{"formula": "Ba3CaGe2O8", "sg": "P-3m1", "xc": "r2SCAN", "volume [Å³/atom]": 16.2}
{"formula": "CsCuSe", "sg": "P6_3/mmc", "xc": "PBEsol", "volume [Å³/atom]": 27.4}
{"formula": "La4Ni6Au2SiGe7", "sg": "I-42m", "case": "+2% biaxial strain in the (001) plane", "xc": "PBEsol", "remark": "doubtful", "energy relative to the unstrained cell [meV/atom]": 6.623}
{"formula": "Sc2S2Te", "sg": "Immm", "xc": "PBEsol", "volume [Å³/atom]": 24.2}
{"formula": "YHCl2", "sg": "P6_3/mmc", "xc": "LDA", "calculated smallest direct gap [eV]": 3.858}
{"formula": "half-Heusler ZrPtPb", "xc": "LDA", "hole mass (harmonic mean over directions) [m_e]": 0.358, "shear modulus (Hill average) [GPa]": 60.46, "Young's modulus (Hill average) [GPa]": 159.3, "elastic constant C11 [GPa]": 215.7, "elastic constant C12 [GPa]": 109.9}
{"formula": "RbCaSbBr6", "sg": "P312", "xc": "PBEsol", "elastic constant C33 [GPa]": 8.85, "elastic constant C44 [GPa]": 5.02, "Poisson's ratio (Hill average)": 0.335, "longitudinal speed of sound in a polycrystal [km/s]": 2.149, "transverse speed of sound in a polycrystal [km/s]": 1.070, "elastic Debye temperature [K]": 105.9}
{"formula": "ordered Sc0.2In0.4Al0.4N", "sg": "R3m", "xc": "PET-OMat-S (machine-learned potential)", "lowest optical phonon at the zone centre (negative if imaginary) [cm⁻¹]": 59.46}
{"formula": "CaNi3SiGe3O12", "sg": "R-3", "xc": "LDA+U", "calculated band gap [eV]": 2.31}
{"formula": "Pb3Si3N8", "sg": "P-6", "case": "biaxially strained by +0.8% in the (0001) plane", "xc": "r2SCAN", "volume [Å³/atom]": 14.0}
{"formula": "Pd3IrGe4", "sg": "C2/m", "xc": "r2SCAN", "density of states within about 0.2 eV of the Fermi level [states/eV per atom]": 0.297}
{"formula": "indium gallium zinc oxide", "sg": "Imma", "xc": "PBEsol", "remark": "doubtful", "hole mass (harmonic mean over directions) [m_e]": 1.410}
{"formula": "Co7Al", "sg": "Fm-3m", "case": "biaxially strained by +0.75% in the (001) plane", "xc": "PBEsol", "energy relative to the unstrained cell [meV/atom]": 0.802, "mean in-plane stress, positive in tension [GPa]": 1.572}
{"formula": "PbSnZnSe3", "sg": "P2_1/m", "xc": "r2SCAN", "calculated smallest direct gap [eV]": 1.188}
{"formula": "V3GaO8", "sg": "Cm", "case": "ferromagnetically ordered", "xc": "PBEsol", "calculated band gap [eV]": 0.00}
{"formula": "MnFeNi6", "sg": "P4/mmm", "xc": "MACE-MPA-0 (machine-learned potential)", "volume [Å³/atom]": 11.3}
{"formula": "Sc5GaAs6", "sg": "P4/mmm", "xc": "PET-OMAD-S (machine-learned potential)", "volume [Å³/atom]": 19.9}
{"formula": "SiCl4", "sg": "I-43m", "case": "at 1.5 GPa", "xc": "r2SCAN0", "calculated band gap [eV]": 8.30}
{"formula": "C46H44N6Se2", "sg": "P-1", "xc": "PBEsol+D3", "calculated band gap [eV]": 0.79}
{"formula": "CuBeSe2", "sg": "I-42d", "xc": "PET-OMat-S (machine-learned potential)", "volume [Å³/atom]": 19.0}
{"formula": "calcium nitride", "sg": "P6_3/mmc", "xc": "LDA", "remark": "doubtful: it includes the strain energy of another functional's geometry", "formation energy [eV/atom]": -0.96, "lab value": "Ca3N2 (Ia-3): formation enthalpy -439 kJ/mol (by oxide melt drop solution calorimetry)"}
{"formula": "RhPt4Ag3", "sg": "P3m1", "xc": "MACE-MPA-0 (machine-learned potential)", "shear modulus (Hill average) [GPa]": 39.30, "Young's modulus (Hill average) [GPa]": 108.7, "elastic constant C11 [GPa]": 233.6, "elastic constant C12 [GPa]": 145.1, "elastic constant C13 [GPa]": 99.92, "elastic constant C33 [GPa]": 234.0}
{"formula": "NaIn2LaP2", "sg": "P-3m1", "xc": "PET-OMAD-S (machine-learned potential)", "elastic constant C11 [GPa]": 57.57, "elastic constant C12 [GPa]": 69.43, "elastic constant C13 [GPa]": 30.63, "elastic constant C33 [GPa]": 85.69, "elastic constant C44 [GPa]": 15.96}
{"formula": "ordered PbCdSe0.5Te1.5", "sg": "I4/mmm", "xc": "HSE06", "density of states within about 0.2 eV of the Fermi level [states/eV per atom]": 0.139}
{"formula": "PbB2O4", "sg": "Cccm", "xc": "vdW-DF-cx", "remark": "doubtful: it includes the strain energy of another functional's geometry", "formation energy [eV/atom]": -2.16, "lab value": "PbB2O4 (phase not stated): formation enthalpy -372 kcal/mol, or -2.3 eV/atom (polycrystal, 298 K, solution calorimetry)"}
{"formula": "cobalt mononitride", "sg": "F-43m", "case": "biaxially strained by -1% in the (110) plane", "xc": "r2SCAN", "density [g/cm³]": 6.488, "mean distance to the nearest neighbour [Å]": 1.818, "shortest distance from N to its first shell of neighbours [Å]": 1.818, "longest distance from N to its first shell of neighbours [Å]": 1.830, "strain normal to the (110) plane [%]": 1.391}
{"formula": "ordered Al0.25Ga0.75SnS", "sg": "Pm", "xc": "BEEF-vdW", "calculated band gap [eV]": 0.00}
{"formula": "BaSbS2F", "sg": "P2_1/c", "xc": "r2SCAN+D3(BJ)-ATM", "formation energy [eV/atom]": -2.04}
{"formula": "ordered Ga0.8Al0.2As", "sg": "I-4", "case": "biaxially strained by +0.5% in the (001) plane", "xc": "MACE-MPA-0 (machine-learned potential)", "remark": "without LO-TO splitting", "highest zone-center phonon [cm-1]": 323}
{"formula": "FeAlSi2", "sg": "Cmcm", "xc": "optB86b-vdW", "density of states within about 0.2 eV of the Fermi level [states/eV per atom]": 0.365}
{"formula": "PdAu5In2", "sg": "Pmm2", "xc": "r2SCAN", "calculated band gap [eV]": 0.00}
{"formula": "Na2AgAuTe2", "sg": "P-6m2", "xc": "HSE06", "density of states within about 0.2 eV of the Fermi level [states/eV per atom]": 0.021, "shear modulus (Hill average) [GPa]": 11.29, "Young's modulus (Hill average) [GPa]": 30.20, "elastic constant C11 [GPa]": 88.83, "elastic constant C12 [GPa]": 59.12, "elastic constant C13 [GPa]": 10.89}